Simulation summary

## A15 V3Pt, -1% strain applied along the [111] axis
MACE-MPA-0 (machine-learned potential) results
cell volume per atom: 13.8 Å³ per atom
measured: unstrained V3Pt (Pm-3n): volume 13.95 Å³/atom (diffraction)

## inverse spinel Mg2TiO4 [Imma], +1.5% biaxial strain in the (001) plane
PBEsol results
maximum distance from Ti to its first-shell neighbors: 2.013 Å
lattice strain perpendicular to the (001) planes: -1.761 %

## Cs2GeClBr3 [Immm, orthorhombic]
PBEsol results
ΔEf: -1.49 eV/atom

## NaSrSb [P63/mmc, hexagonal]
HSE06 results
theoretical minimum direct energy gap: 0.292 eV

## WMo2S6, isolated sheet, biaxial in-plane strain ε = +1.5%
GFN1-xTB (tight binding) results
electron effective mass: 0.46 m0

## NaSn2As2 [R-3m, rhombohedral], +1.5% strain applied along the [1-100] axis
r²SCAN results
remark: doubtful: this method may have relaxed the cell to another structure than the given one
cell volume per atom: 26.0 Å³ per atom
measured: unstrained NaSn2As2 (R-3m): volume 25.55 Å³/atom (diffraction)

## ZnSe [R3m]
PET-MAD-S 1.6+D3(BJ) (machine-learned potential) results
B0: 63 GPa
measured: ZnSe (zincblende, F-43m): bulk modulus 64.7 GPa (low-temperature limit)

## F [I4/m, tetragonal], P = 4 GPa
rev-vdW-DF2 results
theoretical bandgap: 2.24 eV

## CsGeBi [P63mc, hexagonal]
PET-OMat-S (machine-learned potential) results
C44: 10.70 GPa
Poisson's ratio (Voigt–Reuss–Hill average): 0.274
isotropic aggregate VP: 2.275 km s⁻¹
polycrystalline shear wave velocity: 1.269 km s⁻¹
θD^el: 122.5 K

## D022 NbAl3, [100]–[001] shear strain: +1.5%
HSE06 results
theoretical bandgap: 0.00 eV
measured: unstrained NbAl3 (phase not stated): band gap 0 eV (metallic, no gap)

## Sc2AuAg [Pmma]
PBEsol results
cell volume per atom: 19.6 Å³ per atom

## Ni2InCuSn4 [P-3m1, trigonal], same cell size and shape as Ni2PdCuSn4
AM05 results
density of states N(E) averaged over approximately EF ± 0.2 eV: 0.390 states/eV per atom

## Ti [P6/mmm], +0.5% uniaxial strain along [0001]
HSE06 results
theoretical bandgap: 0.00 eV
measured: unstrained Ti (P63/mmc): band gap 0 eV (a metal, no gap)

## SrBaSb [I4/mmm, tetragonal]
mBEEF results
remark: doubtful: it includes the strain energy of another functional's geometry
ΔEf: -0.92 eV/atom

## CoFe5 [Amm2, orthorhombic], +0.8% strain applied along the [100] axis
PBEsol+DMFT results
long-time d-shell moment in the paramagnet (maximum over sites): 0.526 Bohr magnetons
largest instantaneous d-shell magnetic moment: 1.917 Bohr magnetons
m*/m_band: 1.618

## Pb4GeSi7 [P3m1, trigonal]
PET-OMat-S (machine-learned potential) results
ΔEf: 0.31 eV/atom

## TlSnSbBr6 [P312, trigonal], (0001) plane strained biaxially by -2.4%
r²SCAN results
strain energy: 3.187 meV atom⁻¹
mean biaxial stress (tension positive): -0.523 GPa

## TiSnO4 [P212121, orthorhombic]
r²SCAN results
cell volume per atom: 11.7 Å³ per atom

## CdN4H8Cl2 [C2/m, monoclinic]
DD-r2SCANH results
theoretical bandgap: 7.56 eV

## HgMg4SSe4 [R3m, rhombohedral]
PET-MAD-S 1.6 (machine-learned potential) results
ΔEf: -1.25 eV/atom

## Zn2ScAl3O8 [Cm, monoclinic]
r²SCAN results
remark: doubtful
harmonic mean of the directional hole effective masses: 2.095 m0

## NbCu2 [Fd-3m]
r2SCAN-L results
remark: doubtful: the cell isn't fully relaxed
theoretical bandgap: 0.00 eV

## AgC4N3 [Ima2, orthorhombic], (010) plane strained biaxially by +1.6%
r2SCAN+D3(BJ) results
remark: doubtful
electron effective mass: 3.57 m0

## TaRu [P4/mmm, tetragonal]
r²SCAN results
cell length a: 3.049 Å
lattice parameter c: 3.397 Å
ρ: 14.83 g/cm^3
nearest-neighbor distance averaged over all atoms: 2.744 Å
minimum first-shell coordination distance d_min of Ru: 2.744 Å
maximum distance from Ru to its first-shell neighbors: 3.397 Å
measured: a = 3.02, c = 3.37 Å (diffraction), density 14.83 g/cm³ (L1_0)

## YBiO4 [I41/amd, tetragonal], (001) plane strained biaxially by -1.6%
r²SCAN results
strain energy: 5.373 meV atom⁻¹
mean biaxial stress (tension positive): -3.266 GPa

## Al3MoC4 [R-3m, rhombohedral], same cell size and shape as Ti3MoC4
r²SCAN results
nearest-neighbor distance averaged over all atoms: 2.126 Å
mean distance between the aluminum site and the 6 closest atoms: 2.169 Å

## Cr2Mn [C2/m, monoclinic]
PBEsol results
theoretical bandgap: 0.00 eV

## Rh3IrAl4 [P4/mmm], +1% biaxial strain in the (110) plane
r²SCAN results
lattice strain perpendicular to the (110) planes: -0.735 %

## NpO2F2 [R-3m, rhombohedral], +3% strain applied along the [11-20] axis
rVV10 results
minimum optical phonon frequency ω_min at the Γ point (imaginary modes negative): 88.11 1/cm

## ZnIr2Ge [Fm-3m, cubic]
PBEsol results
density of states N(E) averaged over approximately EF ± 0.2 eV: 0.415 states/eV per atom
mean Fermi velocity ⟨vF⟩: 3.536 10⁵ m/s

## GeI2 [P63mc, hexagonal]
HSE06 results
electron effective mass: 0.30 m0

## Pd2Cu13 [P-1, triclinic], (001) plane strained biaxially by +3%
HISS results
density of states N(E) averaged over approximately EF ± 0.4 eV: 0.217 states/eV per atom